DFT results

compound & symmetry & theory & cell volume per atom [Å^3/atom] & experiment \\
\hline
B1 cadmium selenide & - & PW91 & 23.5 & CdSe (P63mc): volume = 28.05 Å³/atom (diffraction) \\
LaMg2 & P63/mmc & PBEsol & 27.3 & LaMg2 (Fd-3m): volume = 28.49 Å³/atom (295 K, diffraction) \\